First-principles data

| formula | symmetry | system | method | remark | result | expt. |
|---|---|---|---|---|---|---|
| Ru2Ge3 | P-4c2 | - | PW91 | - | mh* (harmonic average over directions) 0.284 mₑ | - |
| NiAs-type PtSn | P6_3/mmc | -1% uniaxial strain along [11-20] | optB88-vdW | - | calculated energy band gap 0.0 eV | unstrained PtSn (B8_1, P63/mmc): band gap 0 eV (a metal, no gap) |
| Ba2ZrPbO6 | P4/mmm | - | PET-OMat-S+D3(BJ) (machine-learned potential) | - | volume 15 Å³/atom | - |
| ordered W0.5Mo0.5Se2 | Pmma | -0.5% biaxial strain in the (001) plane | PBE+D3(BJ) | doubtful | εs 14 | - |
| Co2PdPtCu4 | P4mm | +0.75% biaxial strain in the (001) plane | MACE-MPA-0 (machine-learned potential) | - | volume 13 Å³/atom | - |
| WO3 | Pm-3m | +2.4% biaxial strain in the (001) plane | DFT-LDA | without LO-TO splitting | highest-frequency Γ mode without LO–TO splitting 588 cm-1 | - |
| CaAg2GeO4 | I-42m | +1.6% uniaxial strain along [100] | DFT-LDA | - | mh* (harmonic average over directions) 2.298 mₑ; E(ε) − E(0) 0.394 meV per atom; σ (uniaxial, tension positive) 0.575 GPa | - |
| ordered W0.875Mo0.125 | C2/m | +0.8% uniaxial strain along [010] | GFN1-xTB (tight binding) | - | volume 17 Å³/atom | - |
| InAl3SbAs3 | Cm | - | DFT (PBEsol) | - | calculated energy band gap 0.8 eV | - |
| InLiSe | C2/m | at 4 GPa | PET-OMAD-S (machine-learned potential) | - | volume 23 Å³/atom | - |
| ReMoS2Se2 | P3m1 | - | r2SCAN meta-GGA | - | density of states within about 0.2 eV of the Fermi energy 0.474 states/eV per atom | - |
| calcite-type gallium orthoborate | - | -3% biaxial strain in the (0001) plane | DFT (PBE) | - | lattice parameter a 4.493 Å; lattice constant c 14.77 Å; theoretical density 4.957 g/cm^3; mean nearest-neighbour (NN) spacing 1.496 Å; minimum first-shell distance around B 1.373 Å; longest B–X distance (X = first-shell neighbor) 1.373 Å | unstrained GaBO3 (R-3c): a = 4.566, c = 14.176 Å (single crystal, 100 K, single-crystal X-ray diffraction) |
| CdHg4S4Te | R3m | - | DFT (PBE) | - | volume 29 Å³/atom | - |
| γ′-AlNi3 | Pm-3m | - | DFT (PBE) | - | density of states within about 0.2 eV of the Fermi energy 0.961 states/eV per atom; spin polarisation near the Fermi level -34.27 %; max. atomic spin moment ms 0.218 Bohr magnetons | ordered moment 0.075 μB (cubic Cu3Au type (L1_2), for Ni, magnetisation) |
| W3SnSe8 | Pmm2 | - | PBE+D3(BJ) | - | theoretical density 8.408 g/cm^3; mean nearest-neighbour (NN) spacing 2.558 Å; lattice parameter a 3.346 Å; unit-cell parameter b 12.59 Å; lattice constant c 6.101 Å; mean bond length between the Sn site and its 6 nearest neighbours 2.706 Å | - |
| AgLiBeS2 | I-4m2 | - | PW91 | doubtful: it includes the strain energy of another functional's geometry | ΔHf -0.6 eV/atom | - |
| Fe2CrSi2O8 | P-1 | - | PBE+U | - | volume 11 Å³/atom | - |
| rocksalt vanadium(IV) carbide | Fm-3m | -2% biaxial strain in the (001) plane | rev-vdW-DF2 | - | softest optical mode frequency at q = 0 (negative if unstable) 526.9 cm-1 | - |
| ordered ZrSe0.5Te1.5 | P-3m1 | P-3m1 order with 20% unlike pairs | PET-OMat-S (machine-learned potential) | doubtful: it includes the strain energy of another functional's geometry | ΔE relative to the P3m1 ordered structure (20% unlike pairs) 0.459 meV per atom | - |
| Hg2ZnS3 | I-4m2 | - | DFT (PBEsol) | - | bulk modulus B0 65 GPa | - |
| NiGe (nickel monogermanide) | Pm-3m | - | SCAN | doubtful: it includes the strain energy of another functional's geometry | ΔHf 0.0 eV/atom | - |
| Co4AlSi | P-6m2 | - | SevenNet-0 (machine-learned potential) | - | bulk modulus B0 189 GPa | - |
| rhombohedral barium metatitanate | R3m | +2% biaxial strain in the (0001) plane | rigid-ion Morse (force field) | doubtful | volume 13 Å³/atom | unstrained BaTiO3 (R3m): volume 12.83 Å³/atom (diffraction) |
| ScAl3O6 | Cm | -0.5% biaxial strain in the (100) plane | DFT (PBE) | - | lattice parameter a 10.96 Å; unit-cell parameter b 2.945 Å; lattice constant c 6.353 Å; theoretical density 3.733 g/cm^3; mean nearest-neighbour (NN) spacing 1.875 Å; minimum first-shell distance around Al 1.774 Å | - |